Computed values

Q: What does r2SCAN give for BaLa2PtO5 (space group P4/mbm)?
A: The atomic volume is 15.8 Å^3/atom.
As measured, it has a volume of 15.73 Å³/atom (diffraction).

Task: estimate the r2SCAN result for D022 VAl3 (space group I4/mmm).
Answer: compression modulus 132 GPa

Q: What does r2SCAN give for Cl<sub>3</sub>InMn (space group Pm-3m)?
A: The net spin moment is 0.00 Bohr magnetons per atom.

Q: What does r²SCAN+U give for CoF<sub>6</sub>FeNa (space group P312) (remark: the magnetic order is undecided)?
A: The net spin moment is 0.22 Bohr magnetons per atom.

Task: estimate the r2SCAN result for MgNa<sub>2</sub>S<sub>4</sub>Sn (space group P2/m).
Answer: calculated band gap 1.10 eV

Q: What does PBE give for As<sub>6</sub>Ba<sub>3</sub>Cr<sub>4</sub>Mn<sub>2</sub> (space group Immm)?
A: The max. atomic moment is 3.19 Bohr magnetons, the magnetisation μ<sub>0M</sub> is 0.00 T, the modulus of the electron spin polarization P(E<sub>F</sub>) is 0.0 % and the energy by which FM order is favored over the best competing order is -146 meV per magnetic atom.

Q: What does AFQMC on cohesion (with the RPA's size correction) give for AgCsO (space group Cmcm)?
A: The auxiliary-field QMC cohesive energy E<sub>coh</sub> is 2.92 eV atom⁻¹ and the relative correlation contribution to the cohesive energy is 63 %.

Q: What does r²SCAN+rVV10 give for CuLaSe<sub>4</sub>Si (space group I-4)?
A: The atomic volume is 24.4 Å^3/atom.